Computed values

formula & symmetry & case & observed & functional & remark & result \\
\hline
WMo$_{2}$Si$_{6}$(001) surface & C222, no. 21 & 19.7 Å thin film & - & DFT-PBE & - & work function φ 4.32 eV \\
MgZn$_{4}$O$_{5}$ & Imm2, no. 44 & neutral Vac$_{Zn}$ (site 2 of 2), calculated in a cell of 30 atoms & Zn0.8Mg0.2O (alloy, wurtzite, P63mc): optical gap = 3.75 eV (film, 300 K, nominal composition, Mg fraction 0.1725 by EDX, Tauc plot of absorption) & LAK & - & calculated largest spacing between adjacent energy levels near the Fermi level 1.846 eV; calculated gap between the highest occupied and lowest unoccupied levels 0.000 eV \\
InAlO$_{3}$ & P6$_{3}$/mmc, no. 194 & neutral F$_{i}$, 30-atom supercell, referenced to the pure elements & - & DFT (LDA) & doubtful: it includes the strain energy of another functional's geometry & formation enthalpy -1.21 eV \\
L12 Pd$_{3}$Sn(111) surface & Pm$\bar{3}$m, no. 221 & 7.0 Å thin film & - & DFT-PBE & - & calculated band gap 0.00 eV \\
Sc$_{3}$BiO$_{6}$ & R3, no. 146 & neutral Sc$_{Bi}$, 40-atom supercell, referenced to the pure elements & - & DFT-PBE & doubtful: it includes the strain energy of another functional's geometry & formation enthalpy -5.94 eV \\
CoNiGeSi(010) surface & Pmc2$_{1}$, no. 26 & 17.7 Å thin film & - & DFT (r2SCAN) & doubtful: it includes the strain energy of another functional's geometry & γ$_{surf}$ 2.11 J/m² \\
SbI$_{3}$Cl$_{3}$F$_{5}$ & P1, no. 1 & - & - & PBE+D3(BJ) & doubtful & m$_{h}$* (harmonic average over directions) 4.703 m_e \\
beta-NaFeO2-type magnesium silicon nitride(010) surface & - & 12.9 Å thin film & MgSiN2 (Pna21): smallest direct gap = 6.35 eV (film, optical transmittance) & AM05 & - & calculated minimum direct band gap 3.391 eV \\